With vdW-DF-cx, we obtain for the Y-Pd-Pb compound Y2Pd2Pb (#127) (remark: doubtful) an electronic density of states near the Fermi level (within about 0.2 eV) of 0.556 states/eV per atom.
With DFT (PBE), we obtain for a neutral missing aluminum atom (V(Al)) (site 1 of 3) in gallium aluminum oxide (GaAl3O6) (#146) (40-site supercell, all Δμ = 0 relative to the elemental phases) (remark: doubtful: it includes the strain energy of another functional's geometry) a defect formation energy of 11.7 eV.
Calculations on aluminum indium selenide (Al3InSe4) (#1) with r2SCAN+D4 (remark: doubtful: the cell and its end members may not have kept one structure) yield a mixing energy relative to InSe and AlSe in the C2/m structure of -1.441 meV per atom.
Calculations on tin incorporated on the indium sublattice (Sn(In)) in scandium copper indium oxide (ScCu2InO4) (#164) ((0001)-oriented, in-plane biaxial strain of -1%, 1 of 4 sites doped) with DFT (r2SCAN) yield an energy of substitution of 1.3 eV.
Calculations on the (0001) face of Li-Bi compound Li3Bi (#194) (slab thickness = 16.9 Å) with DFT (PBEsol) yield a theoretical Eg (direct) of 0.935 eV.
Calculations on the (100) face of α-MgH2 (#136) (slab thickness = 6.8 Å) with r2SCAN+D3(BJ) yield a conduction band minimum below the vacuum level of 2.5 eV.
Calculations on a neutral H interstitial in ThOSe (P4/nmm) (24-atom cell, from the pure elements) with DFT (r2SCAN) yield a defect formation energy of 2.2 eV.
With MACE-MPA-0 (machine-learned potential), we obtain for magnesium cadmium zinc oxide (MgCdZn2O4) (#38) a wavenumber of the lowest-lying optical phonon at the Brillouin zone centre (negative if imaginary) of 47.52 1/cm.
Calculations on the (010) face of hafnium titanium carbide (Hf2TiC3) (#71) (slab thickness = 6.8 Å) with WC yield a workfunction of 4.0 eV.
With DFT (PBEsol), we obtain for Bi2O2Se (#69) a shear modulus (VRH average) of 34.22 GPa, a Hill-averaged Young's modulus of 90.77 GPa, a Poisson's ratio from the Hill-averaged bulk and shear moduli of 0.326, a longitudinal wave velocity of the polycrystalline aggregate of 3.711 km/s, a S-wave velocity of the polycrystalline material of 1.885 km/s and an elastic-constant Debye temperature TD of 238.9 K. Experimentally, Bi2O2Se (I4/mmm) has a Young's modulus of 59.9 GPa, a Poisson's ratio of 0.36, a longitudinal speed of sound of 3541 m/s and a transverse speed of sound of 1637 m/s.
With MACE-MPA-0 (machine-learned potential), we obtain for a neutral sulfur-on-tin antisite (S(Sn)) (site 4 of 4) in Pb2Sn4S3Se3 (#6) (24-site supercell, all Δμ = 0 relative to the elemental phases) a defect formation energy of 1.7 eV.
Calculations on the (100) face of beta-GaAlO3 (#12) (slab thickness = 5.9 Å) with HSE06@PBE yield a conduction band minimum below the vacuum level of 3.5 eV.
With DFT (PBE), we obtain for the (11-20) surface of Ga3SbAs2 (P3m1) (6.3 Å film) a valence band maximum below the vacuum level of 4.9 eV.
With DFT (PBE), we obtain for HfSnGe2O8 (#21) a bulk modulus B of 159 GPa.
With DFT (PBEsol), we obtain for the (110) face of hafnium titanium oxide (HfTiO4) (#26) (slab thickness = 10.7 Å) a theoretical E_gap of 3.1 eV. Experimentally, HfTiO4 (orthorhombic, Pbcn) has an optical gap of 3.42 eV (nanostructure, nanocrystalline sputtered film, allowed indirect transition, optical transmission).
With PBE+D3(BJ), we obtain for Zn2SiGeN4 (#7) an average electron effective mass of 0.28 m_0.
Calculations on a (11-20) film of TiS (about 8 Å thick, with Se for the outermost S) with BLYP yield a net magnetization of 0.0 Bohr magnetons per atom.
With DFT-LDA, we obtain for the (110) face of zinc blende SiGe (#216) (H-terminated 11.8 Å slab) a surface energy γ relative to the bulk crystal and gas-phase H2 of 0.184 J/m².
With DFT (PBE), we obtain for antimony incorporated on the titanium sublattice (Sb(Ti)) in TiSi5C6 (#156) (site fraction 1/4) a cell length a of 3.140 Å, a cell parameter along the c axis of 15.60 Å, an average distance from the dopant site to its 4 nearest neighbors of 2.089 Å and a relative change in volume per atom of 0.898 %.
With DFT-LDA, we obtain for the (001) face of scandium indium nitride (ScInN2) (#141) (slab thickness = 6.8 Å) a valence band maximum below the vacuum level of 4.2 eV.
With DFT (PBEsol), we obtain for a neutral oxygen self-interstitial (O(i)) in Sn2GeSiO8 (#35) (24-site supercell, all Δμ = 0 relative to the elemental phases) a defect formation energy of 2.4 eV.
With revPBE, we obtain for sodium manganese chloride (Na2MnCl4) (#55) a theoretical E_gap of 2.2 eV.
Calculations on a sheet of hafnium selenide (HfSe2) with hybrid DFT (HSE06) yield a theoretical largest spacing between adjacent energy levels near the Fermi level of 1.187 eV and a theoretical energy of the lowest unoccupied state relative to the highest occupied state of 1.187 eV.
Calculations on the (10-10) face of zinc oxide (ZnO) (slab thickness = 5.7 Å) with DFT-LDA yield a conduction band minimum below the vacuum level of 5.0 eV. Measurements on it find an electron affinity of 4.6 eV ((10-10) face).
Calculations on a neutral hydrogen interstitial (H(i)) in nickel platinum fluoride (NiPtF6) (#148) (periodic cell with 32 atoms) with DFT (PBEsol) yield a net spin magnetisation per cell of 7 Bohr magnetons and a largest single-site spin moment (m_max) of 1.618 Bohr magnetons.
With DFT-LDA, we obtain for the (11-20) face of ferroelectric LiNbO3 (slab thickness = 7.7 Å) a valence band maximum below the vacuum level of 7.4 eV.
Calculations on the (010) surface of α-V2O5 (Pmmn) (11.7 Å film) with DFT (r2SCAN) yield a conduction band minimum below the vacuum level of 5.5 eV. As measured, V2O5 (Pmmn) has an electron affinity of 6.46 eV.
With DFT-LDA, we obtain for the (111) face of AuCu3-type ScIn3 (slab thickness = 5.1 Å) (remark: doubtful: it includes the strain energy of another functional's geometry) a surface energy of 0.9 J/m².
With PBE+D3(BJ), we obtain for a sheet of Sn2S3Se (#6) (number of layers: 1) a cleavage energy of 0.3 J/m².
Calculations on scandium indium gallium oxide (ScInGa2O6) (#146) with SevenNet-l3i5 (machine-learned potential) yield a bulk modulus B of 160 GPa.
Calculations on the (110) surface of V2MnFe (P4/mmm) (8.0 Å film) with DFT (r2SCAN) (remark: doubtful) yield an electronic density of states near the Fermi level (within about 0.2 eV) of 0.856 states/eV per atom.
Calculations on vanadium incorporated on the molybdenum sublattice in tungsten molybdenum selenide (WMoSe4) (#164) (site fraction 1/6) with r2SCAN+rVV10 (remark: doubtful) yield a net spin magnetisation per cell of 0.500 Bohr magnetons and a largest single-site spin moment (m_max) of 0.276 Bohr magnetons.